Rb3Ho3HfS8 in R-3m by r2SCAN+rVV10 -> average volume per atom 27.4 Å^3/atom
Pt3RhV2 in #25 by r2SCAN -> average volume per atom 14.3 Å^3/atom
AgMg5Pd3 in #193 by r2SCAN -> average volume per atom 17.1 Å^3/atom
K3LiU2S6 in C2/m by r2SCAN+rVV10 -> average volume per atom 25.5 Å^3/atom
CuF6Np in #2 by r2SCAN -> average volume per atom 14.8 Å^3/atom
HgO6TeV in #15 by r2SCAN -> average volume per atom 13.3 Å^3/atom
Ca2Ge3Ni4P in #99 by r2SCAN -> average volume per atom 15.8 Å^3/atom
CaHg3 in #194 by r2SCAN -> average volume per atom 24.6 Å^3/atom
FrCeAuS3 in Cmcm by r2SCAN+rVV10 -> average volume per atom 27.9 Å^3/atom
CaMgCu2 in Pnma by r2SCAN -> average volume per atom 19.2 Å^3/atom
In4La3Sc in #123 by r2SCAN -> average volume per atom 28.6 Å^3/atom
Ba3Sr3Sb2P4 in P-62m by r2SCAN+rVV10 -> average volume per atom 33.6 Å^3/atom
CoLaP2 in #129 by r2SCAN -> average volume per atom 18.1 Å^3/atom
Zr2SiAs3 in P-4m2 by r2SCAN -> average volume per atom 18.6 Å^3/atom
C18H24Cl2N4O2 in P-1 by r2SCAN+rVV10 -> average volume per atom 9.0 Å^3/atom
Y2Ni4SnGe3 in P-4m2 by r2SCAN -> average volume per atom 16.5 Å^3/atom
Ge3Sr2Zn5 in #72 by r2SCAN -> average volume per atom 19.9 Å^3/atom
Hf3In2Se6 in #12 by r2SCAN+rVV10 -> average volume per atom 25.8 Å^3/atom
MoSiV6 in #200 by r2SCAN -> average volume per atom 13.4 Å^3/atom
O2Zr in #85 by r2SCAN -> average volume per atom 10.9 Å^3/atom [experiment: O2Zr (P21/c): volume = 11.70 Å³/atom (diffraction)]
Mn4RuV in #5 by r2SCAN -> average volume per atom 13.6 Å^3/atom
BF4ISn in #12 by r2SCAN+rVV10 -> average volume per atom 19.9 Å^3/atom
NaCuSe3 in C2/c by r2SCAN -> average volume per atom 23.5 Å^3/atom
S6SnU2 in #12 by r2SCAN+rVV10 -> average volume per atom 29.1 Å^3/atom